compound, space group, system, experimental value, method, remark, result
intermetallic HfAu₅Al₄, P4/mmm, -, -, DFT-PBEsol, -, bulk elastic modulus 141 GPa
intermetallic TiTaRuAl₅, P4/mmm, -, -, DFT-HSE06, doubtful: it includes the strain energy of another functional's geometry, formation energy -0.3 eV atom⁻¹
intermetallic YTi₂Ga₄, I4/mmm, -, -, vdW-DF3-opt2, -, formation energy -0.6 eV atom⁻¹
magnesium mercury zinc selenide (MgHg₂ZnSe₄), R3m, "ε_[0001] = +1.6%, uniaxial", -, r2SCAN+SOC, -, volume per atom 27 Å3/atom
intermetallic CdRh₂In, Fm3̄m, -, -, r2SCAN+SOC, -, DOS near EF (about ±0.2 eV) 0.350 states/eV per atom; mean Fermi speed 6.217 10⁵ m/s
AlGeNaO₄, I4̄, -, -, SevenNet-l3i5 (machine-learned potential), -, elastic stiffness c44 36.18 GPa; Poisson's ratio (Voigt–Reuss–Hill average) 0.265; longitudinal acoustic velocity (polycrystalline average) 5.356 km/s; polycrystalline transverse sound velocity 3.030 km/s; ΘD (elastic) 411.1 K
Ga3InS6, R3, -, -, DFT-PBEsol, doubtful, average high-frequency dielectric constant 10.74; orientationally averaged refractive index in the long-wavelength limit 3.277
beta-NOTa, P2₁/c, "(001) biaxial strain, ε = -1%", -, DFT-r2SCAN, -, static dielectric constant κ 24
CaIrO3-type GeMgO₃, -, "ε_[010] = +2.25%, uniaxial", -, PET-OMat-S (machine-learned potential), -, energy relative to the unstrained structure 4.317 meV/atom; stress along the uniaxial loading direction (positive for tension) 6.495 GPa
GeSi₃TaW, P4mm, "(100) biaxial strain, ε = -1.6%", -, r2SCAN+SOC, -, DOS near EF (about ±0.2 eV) 0.214 states/eV per atom
nickel tin germanide (NiSnGe), F4̄3m, -, -, DFT-r2SCAN, -, ρ(300 K) 12 μΩ cm
yttrium scandium indium nitride (Y₂ScInN₄), Cmmm, "ε_[010] = -1%, uniaxial", -, rVV10, -, computed E_gap 0.8 eV
aluminum scandium oxide (AlSc₃O₆), R3, -, -, r2SCAN+rVV10, doubtful, hole effective mass (harmonic mean over directions) 1.393 m_e
ScBiSb2Se2Te4, Pm, +1% biaxial strain in the (010) plane, -, rVV10, -, volume per atom 32 Å3/atom
W2Nb2Te5Se3, Pm, -, -, optB88-vdW, -, volume per atom 26 Å3/atom
Cd₂PbS₂Se, Cm, -, -, DD-RSH-CAM, -, computed E_gap 3.0 eV
LiBeP, R-3m, -, -, DFT-PBEsol, -, hole effective mass (harmonic mean over directions) 0.335 m_e; VRH shear modulus G 54.77 GPa; E_Hill 129.7 GPa; elastic stiffness c11 165.7 GPa; elastic stiffness c12 34.50 GPa
magnesium lead titanium oxide (MgPbTi₂O₆), Pmm2, -, -, DFT-r2SCAN, doubtful, electron effective mass 1.03 m_e
Hg₃Se₂SnTe₂, Fmm2, -, -, MACE-MPA-0 (machine-learned potential), -, lowest zone-centre optic mode frequency (negative when imaginary) 17.92 cm⁻¹
intermetallic MnNi₂, C2/m, -, -, DFT-r2SCAN, not the ground state, density 8.246 g/cm3; mean distance to the closest neighbouring atom 2.475 Å; lattice parameter a 7.818 Å; b lattice parameter 3.677 Å; c 5.003 Å; lattice angle β of the conventional cell 105.2 degrees
Mo2SeTe3, Pm, +1.5% uniaxial strain along [100], -, r2SCAN+D3(BJ), -, volume per atom 25 Å3/atom
zinc zirconium nitride (ZnZr₂N), R3̄m, -, -, PET-OMat-S (machine-learned potential), without LO-TO splitting, top zone-centre optical mode 507 cm⁻¹
TiReSn2S8, C2/m, -, -, DFT-HSE06, -, DOS near EF (about ±0.4 eV) 0.355 states/eV per atom
indium gallium aluminum antimonide (InGa₄AlSb₆), P3m1, -, -, DFT-HSE06, -, computed lowest direct band-gap energy E_dir 0.539 eV
ordered PbSe₀.₂₅Te₀.₇₅, P4/mmm, "(110) biaxial strain, ε = +3%", -, MACE-MPA-0 (machine-learned potential), -, volume per atom 36 Å3/atom
barium oxide (BaO), P6₃/mmc, input structure: wurtzite (B4), BaO (Fm-3m): highest zone-centre phonon = 146 cm⁻¹ (infrared TO mode), DFT-PBEsol, without LO-TO splitting, top zone-centre optical mode 253 cm⁻¹
Al₂Cu₂S₂SeTe, Cm, keeping the Sc₂Cu₂S₂TeSe lattice, -, DFT-HSE06, "doubtful: a control may not isolate what it is meant to, or may not be quite as described; without LO-TO splitting", top zone-centre optical mode 396 cm⁻¹
intermetallic PtPdPb, C2/m, -, -, PET-OMat-S (machine-learned potential), -, volume per atom 19 Å3/atom
intermetallic ZrTaRu₂, Fm3̄m, -, -, DFT-HSE06, -, volume per atom 16 Å3/atom
BrHSTl₂, P4mm, -, -, DFT-PBEsol, -, lowest zone-centre optic mode frequency (negative when imaginary) -228.4 cm⁻¹
AsBr₄La₄P, C2/m, -, -, rev-vdW-DF2, -, volume per atom 32 Å3/atom
scandium indium cadmium selenide (ScInCdSe₃), Cmcm, -, -, r2SCAN0, doubtful: this method may have relaxed the cell to another structure than the given one, computed E_gap 2.6 eV